Simulation summary

[HSE06] NaSr2LaTi4O12 (P-42m): calculated band gap = 3.29 eV
[rVV10] orthorhombic WTe2, isolated sheet, 1L: calculated band gap = 0.00 eV [experiment: WTe2 (1T' monolayer, Pmn21): band gap = 0.06 eV (monolayer, film, ARPES)]
[vdW-DF-cx] YAgW2O8 (#12): calculated band gap = 2.82 eV
[PBE0@PBE] CdI2-type SnSe2, isolated sheet, 3 layers thick: calculated band gap = 1.90 eV [experiment: bulk SnSe2 (CdI2 type, P-3m1): band gap = 0.97 eV (single crystal, 300 K, indirect, forbidden transitions, optical absorption edge)]
[rSCAN] Cu3TaSe3S (R3m): calculated band gap = 1.79 eV
[LDA] NiAg2Al3 (P4/mmm), (110) surface, 4.2 Å film: calculated band gap = 0.00 eV
[HSE06@PBE] ordered Sn0.5Ge0.5S0.5Te0.5 (#160): calculated band gap = 0.27 eV
[HSE06@PBE] Hg3O2Cl2 (P21/c), (010) surface, 10.6 Å film (remark: doubtful: the cells may differ in a second way, such as a distortion that only some of them made, so their differences needn't come from the stated change): calculated band gap = 3.05 eV
[PBEsol] NiPt(11-20) surface (#166), 8.0 Å thick layer: calculated band gap = 0.00 eV [experiment: bulk Pt0.5Ni0.5 (alloy, disordered fcc, Fm-3m): band gap = 0 eV (a metal, no gap)]
[PBEsol] CrB, film with its surfaces parallel to the (001) planes, ≈7 Å thick, Cr → Fe substitution at the outermost Cr sites: calculated band gap = 0.00 eV
[PBE0] MgHg3S4 (P3m1): calculated band gap = 1.76 eV
[PBEsol] ilmenite-type MgGeO3(0001) surface (#148), 9.3 Å thick layer: calculated band gap = 3.66 eV [experiment: bulk MgGeO3 (Pbca): optical gap = 5.68 eV (polycrystal, 295 K, diffuse reflectance)]
[LDA] PbBr2 (#62), isolated sheet, 2 layers thick: calculated band gap = 2.43 eV
[r2SCAN] MoRu3 (P63/mmc), (0001) surface, 10.7 Å film: calculated band gap = 0.00 eV
[PBE0@PBE] wurtzite MgTe(11-20) surface (#186), 9.1 Å thick layer: calculated band gap = 4.16 eV [experiment: bulk MgTe (β, wurtzite, P63mc): band gap = 3.49 eV (direct)]
[r2SCAN+D3(BJ)] CsBiF6 (#148): calculated band gap = 3.99 eV